At the r2SCAN-L level, RuCoSi (P4/nmm) shows a density of states N(E) averaged over approximately E_F ± 0.2 eV of 0.898 states/eV per atom, a spin polarisation near the Fermi level of 18.69 % and a maximum atom-resolved spin moment of 0.626 μ_B.
At the vdW-DF-cx level, Ca4BiTe2Br (Cmme) (remark: doubtful: it includes the strain energy of another functional's geometry) shows a configurational energy (I4/mmm ordering taken as zero) of 16.69 meV/atom.
At the CAM-B3LYP+SOC level, SrMgCr₂O₈ (I4̄m2) shows a theoretical band gap of 7.0 eV.
At the HSE06+D3(BJ) level, Li₂Al₂Se₃Te (Pm) shows a theoretical band gap of 1.3 eV.
At the MS-PBEl level, Pt₃Ni₃PdSi₂ (I4̄m2) (at 6 GPa) shows a V/N of 14 Å3/atom.
At the HSE06 level, Mg5HgSSe5 (R3) shows a V/N of 26 Å3/atom.
Experiment gives unstrained In4Te3 (Pnnm) a band gap of 0.46 eV. At the HSE06 level, tetraindium tritelluride (In₄Te₃) (Pnnm) (biaxially strained by -1.5% in the (100) plane) shows a theoretical minimum direct energy gap of 0.426 eV.
At the HSE06@PBE level, SnZnSSe (R3m) shows a theoretical band gap of 1.0 eV.
At the PBEsol level, copper molybdate (CuMoO₄) (C2/c) shows a theoretical band gap of 0.0 eV.
At the PBEsol level, Rh₂Pd₃Pt₃ (C222) shows a lowest Γ-point phonon frequency excluding acoustic modes (imaginary reported as negative) of 88.18 cm⁻¹.
When GaSe (R3m) is measured, the band gap is 2.0 eV. At the r2SCAN+rVV10 level, gamma-gallium selenide shows a theoretical minimum direct energy gap of 1.404 eV.
Measurements on Ca2SnO4 (Pbam) find a volume of 13.02 Å³/atom (diffraction). At the PET-OMAD-S (machine-learned potential) level, Ca2SnO4 (I4/mmm) shows a V/N of 14 Å3/atom.
At the HSE06+D3 level, C6H6AlIO2 (P-1) shows a theoretical minimum direct energy gap of 4.199 eV.
At the PET-OMat-S (machine-learned potential) level, Ba₃Fe₂PbO₉ (P3̄m1) shows a lowest Γ-point phonon frequency excluding acoustic modes (imaginary reported as negative) of 94.39 cm⁻¹.
According to EV93, Mg₇S₂Se₂Te₃ (R3m) has a theoretical band gap of 2.2 eV.
Experimentally, unstrained SiC (6H, P63mc) has a band gap of 3.0 eV (UV-Vis-NIR transmission). According to DD-RSH-CAM, 27H-silicon carbide (uniaxial strain ε = -0.5% along [112̄0]) has a theoretical band gap of 3.0 eV.
According to PBEsol, Sc₃Zr₃MnSb₂ (P6̄2m) has a unit-cell edge length a of 7.699 Å, a c of 3.702 Å, a density of 6.179 g cm⁻³, an average nearest-neighbour interatomic distance of 2.824 Å, a shortest Mn–neighbor distance in the first coordination shell of 2.600 Å and a longest center-to-vertex distance in the Mn coordination polyhedron of 2.600 Å.
At the HSE06 level, WRhNi₂ (I4/mmm) shows a theoretical band gap of 0.0 eV.
According to rev-vdW-DF2, Cd₄GeSiO₈ (P2/m) (+2.4% (010) biaxial strain, out-of-plane dimension fixed) has a strain energy per atom of 15.29 meV/atom and a direction-averaged in-plane stress σ_ip (positive for tension) of 8.205 GPa.
According to PET-OMat-S (machine-learned potential), Ta₂Nb₂AsP₇ (P1) has a V/N of 17 Å3/atom.
At the r2SCAN+D3(BJ) level, Si₂H₄O₂SSe (Pc) (remark: doubtful) shows an effective mass of electrons of 2.08 m_e.
According to BEEF-vdW, InGa₃AsBi₃ (Amm2) has a G_VRH of 15.72 GPa, an E_VRH of 40.82 GPa, a Poisson's ratio from the Hill-averaged bulk and shear moduli of 0.298, a longitudinal wave velocity of the polycrystalline aggregate of 2.935 km/s, a shear sound speed (polycrystalline) of 1.573 km/s and an elastic-constant Debye temperature T_D of 162.2 K.
According to r2SCAN+SOC, Ti2PtSiGe (I4/m) (remark: doubtful: it includes the strain energy of another functional's geometry) has a configurational energy (Pmc21 ordering taken as zero) of 9.523 meV/atom.
According to r2SCAN, Cs₂RuF₆ (Fm3̄m) has a maximum atom-resolved spin moment of 1.557 μ_B.